Computed values

## Sc2AlN3 (R3)
DFT (PBE) results
K0: 143 GPa

## Al2Ru (#70), +2% uniaxial strain along [100]
PET-MAD-S 1.6 (machine-learned potential) results
lowest q = 0 optical phonon frequency ν_opt (minus sign if imaginary): 116.3 cm⁻¹

## GeS7Sb2Sc2 (#164)
DFT (PBEsol) results
effective mass of electrons: 0.45 m0

## WMo2VSe8 (P-6m2), +1.5% biaxial strain in the (0001) plane
DFT (PBE) results
theoretical E_gap: 0.0 eV

## ordered LiGa0.5Al0.5O2 (#7)
DFT (PBEsol) results
minimum distance from O to its nearest neighbors: 1.774 Å
maximum first-shell bond length around oxygen: 2.028 Å

## Ge2NiRu (#4), +1% biaxial strain in the (010) plane
PET-MAD-S 1.6 (machine-learned potential) results
volume per atom: 14 Å³ per atom

## Fe5Mn2Ni (#38)
DFT (PBEsol) results
theoretical E_gap: 0.0 eV

## indium(III) nitride (InN)
GFN1-xTB (tight binding) results
volume per atom: 17 Å³ per atom
lab value: volume = 15.39 Å³/atom (diffraction)

## Mo2S3Se (Pm)
DFT-LDA results
remark: doubtful: it includes the strain energy of another functional's geometry
E_form: -1.0 eV/atom

## BiSbTe3, free-standing 2D crystal
rev-vdW-DF2 results
ionization potential (IP): 5.2 eV

## ordered Mg0.25Cd0.25Zn0.5O (#6)
GW (G₀W₀@PBEsol) results
theoretical E_gap: 1.7 eV

## ordered Ge0.5Si0.5O2 (#20)
DFT (PBEsol) results
volume per atom: 15 Å³ per atom

## ordered Sc0.25In0.25Al0.5N (#74), Imma order with 62% unlike pairs
SevenNet-l3i5 (machine-learned potential) results
E_form: -0.9 eV/atom

## silicon dioxide (SiO2) (#70), +1% biaxial strain in the (001) plane, other dimensions held
DFT (PBEsol) results
theoretical E_gap: 5.5 eV
lab value: unstrained SiO2 (phase not stated): band gap = 9.0 eV (indirect)

## ordered In0.75Ga0.25Se (#156), +5.4% shear strain between [1-100] and [0001]
PBE+D3(BJ) results
energy relative to the unstrained structure: 1.829 meV/atom
τ: 0.319 GPa

## Ga2Se2Te, free-standing 2D crystal
DFT-LDA results
average DOS within approximately ±0.2 eV of the Fermi level: 0.267 states/eV per atom